Simulation summary

HSE gives C2Hf3 (space group P4/mbm) (on the lattice of Hf3B2) a computed band gap E_g of 0.00 eV.

HSE predicts that NbNi2Si2Ta (space group Pmn21) (at 8 GPa) has a computed band gap E_g of 0.00 eV.

GGA-PBEsol predicts that Au6InSb (space group Pmm2) (+3% uniaxial strain along [100]) has a computed band gap E_g of 0.00 eV.

HSE06+D3(BJ) gives PtSe6SnTi (space group P3m1) (remark: doubtful) a computed band gap E_g of 0.36 eV.

GGA-PBEsol gives FeS6Sc3 (space group R-3) a computed band gap E_g of 0.00 eV.

HSE predicts that CaGaIrSn (space group Cmc21) has a computed band gap E_g of 0.00 eV.

HSE06+D3(BJ) gives C2Cl16Si6 (space group P-1) (at 1.5 GPa) a computed band gap E_g of 5.77 eV.

HSE predicts that KLiO2Zn (space group C2/m) (+1.2% uniaxial strain along [001]) has a computed band gap E_g of 3.94 eV.

HSE06+D3 predicts that H3LiO2 (space group C2/m) has a computed band gap E_g of 6.85 eV.

r²SCAN gives Ga5As2Sb3 (space group I-4m2) (+2.4% uniaxial strain along [110], other dimensions held) a computed band gap E_g of 0.17 eV.

HSE predicts that HfMoTe6Zr (space group P3m1) has a computed band gap E_g of 0.00 eV.

HISS predicts that CaH2Se2 (space group P-3m1) (on the lattice of CaH2S2) has a computed band gap E_g of 3.91 eV.

vdW-DF-cx predicts that CoMo2Ni (space group P4/mmm) (remark: doubtful) has a computed band gap E_g of 0.00 eV.

HSE predicts that ClNa (space group R3m) has a computed band gap E_g of 6.21 eV. In experiments on ClNa (Fm-3m), the band gap is 8.75 eV (at an uncertain temperature).

GGA-PBEsol gives Ir4Mg3Si (space group I4/mmm) (on the lattice of Ir4Zn3Si) a computed band gap E_g of 0.00 eV.

r²SCAN-L gives CCr (space group Cmcm) a computed band gap E_g of 0.00 eV.

LDA predicts that C4H4As8 (space group P21/c) (at 8 GPa) has a computed band gap E_g of 0.00 eV.

GGA-PBEsol predicts that HgInLaS3 (space group Cmcm) (-1% uniaxial strain along [100]) has a computed band gap E_g of 0.62 eV.

DD-PBE0 gives Rb3TaTe4 (space group I-43m) (+2.4% biaxial strain in the (001) plane) a computed band gap E_g of 2.59 eV.

rev-vdW-DF2 gives CdMg2O4Zn (space group P1) (Cm order) a computed band gap E_g of 1.57 eV.

vdW-DF3-opt2 predicts that Mg2O4Si (space group Cmc21) has a computed band gap E_g of 4.97 eV. When Mg2O4Si (forsterite, Pnma) is measured, the optical gap is 7.5 eV (single crystal, onset of absorption, possibly excitonic, band gap may be higher, optical transmission).

HSE gives Al2As5In3 (space group R3m) a computed band gap E_g of 1.11 eV.

revTPSS predicts that KLaAs (space group Imm2) (at 2 GPa) has a computed band gap E_g of 0.00 eV.

HSE predicts that La2MgO4 (space group Cmce) has a computed band gap E_g of 4.89 eV.

HSE gives CoO6Pb2Te (space group R-3) (+3.6% uniaxial strain along [0001], other dimensions held) a computed band gap E_g of 3.40 eV.

HSE gives AuMn3V2 (space group P63/mmc) (on the lattice of Nb2Mn3Au) a computed band gap E_g of 0.00 eV.

HISS gives V3Al (space group Pm-3n) a computed band gap E_g of 0.00 eV. Experimentally, it has a band gap of 0 eV (A15, a metal, no gap).

HSE predicts that Pd2Sn (space group P63/mmc) has a computed band gap E_g of 0.00 eV. In experiments on Pd2Sn (C37, Pnma), the band gap is 0 eV (a metal, no gap).

revPBE0 gives Al3As4In4P3 (space group R3m) (at 4.5 GPa) a computed band gap E_g of 2.45 eV.

r²SCAN predicts that AuGa2 (space group Cmce) has a computed band gap E_g of 0.00 eV. In the lab, AuGa2 (CaF2 type, Fm-3m) shows a band gap of 0 eV (a metal, no gap).

HISS predicts that NiV4 (space group Fmmm) (at 12 GPa) has a computed band gap E_g of 0.00 eV.

r²SCAN+D3(BJ) predicts that GeSSe9Si4 (space group Cm) has a computed band gap E_g of 0.30 eV.